Computed values

formula  space group  system  lab value  functional  remark  highest Γ-point phonon frequency [cm-1]
MoSe2  -  free-standing 2D crystal, uniaxial strain εxx = +1%, x ∥ shortest lattice vector  -  Stillinger-Weber (force field)  without LO-TO splitting  404
WSTe  P-6m2  +1.2% biaxial strain in the (0001) plane  -  PET-MAD-S 1.6+D3(BJ) (machine-learned potential)  without LO-TO splitting  404
InAlO3  R32  -  -  SevenNet-l3i5 (machine-learned potential)  without LO-TO splitting  672
MnIrB2P2  P1  -  -  PET-OMat-S (machine-learned potential)  doubtful: this method may have relaxed the cell to another structure than the given one; without LO-TO splitting  656
WGeSi  I4mm  +1.5% biaxial strain parallel to (001), zero out-of-plane strain  -  SevenNet-l3i5 (machine-learned potential)  without LO-TO splitting  390
InGaPSb  R3m  -  -  PET-OMat-S (machine-learned potential)  without LO-TO splitting  315
CdTe  -  -  highest zone-centre phonon 141 cm⁻¹ (Raman scattering)  PET-MAD-S 1.6+D3(BJ) (machine-learned potential)  without LO-TO splitting  138
ordered Mg0.5Cd0.5S  I-42d  -  -  PBEsol  without LO-TO splitting  349
V2CN  P4/mmm  -  -  r²SCAN  without LO-TO splitting  610
Sb2Te3  -  free-standing 2D crystal, biaxial strain ε∥ = +2%  -  PBE  without LO-TO splitting  161
ordered In0.5Ga0.5N  R-3m  at a pressure of 8 GPa  -  MACE-MPA-0 (machine-learned potential)  without LO-TO splitting  575
BiInGa2O6  P-3m1  -  -  PBEsol  without LO-TO splitting  651
CaMg2PBi  P3m1  +3.6% biaxial strain in the (11-20) plane  -  WC  without LO-TO splitting  274
NiAs-type BaO  P63/mmc  -  BaO (Fm-3m): highest zone-centre phonon 146 cm⁻¹ (infrared TO mode)  PBE  without LO-TO splitting  412
WNi  P4/mmm  +1.6% biaxial strain parallel to (001)  -  LDA  without LO-TO splitting  216
ordered Si0.5Sn0.5  Pmm2  -  -  PET-MAD-S 1.6 (machine-learned potential)  without LO-TO splitting  414
NiAl2  P-3m1  -2.4% axial strain in the [0001] direction  -  rev-vdW-DF2  without LO-TO splitting  370
tetragonal Ag2HgI4  -  +2.4% biaxial strain parallel to (001)  -  PBEsol  without LO-TO splitting  124
ZrSiS  P4/nmm  +1.6% biaxial strain parallel to (110)  unstrained ZrSiS (tetragonal PbFCl-type, P4/nmm): highest zone-centre phonon 347 cm⁻¹ (single crystal, 300 K, Raman spectroscopy)  RPBE  without LO-TO splitting  366
KLiPdBr4  Pmmm  -  -  LDA  without LO-TO splitting  274
K2CaC2O6  R-3m  -  highest zone-centre phonon 1401 cm⁻¹ (Raman spectroscopy)  PBE  without LO-TO splitting  1385
ordered Hg0.5Zn0.5Se0.5Te0.5  R3m  -  -  RPBE  without LO-TO splitting  187
perovskite KMgF3  Pm-3m  +3% axial strain in the [110] direction  unstrained KMgF3 (Pm-3m): highest zone-centre phonon 456.7 cm⁻¹ (single crystal, infrared reflectivity at room temperature)  PBEsol  without LO-TO splitting  488
ordered TlCl0.5I0.5  R-3m  using the K2ClI cell parameters  -  LDA  without LO-TO splitting  124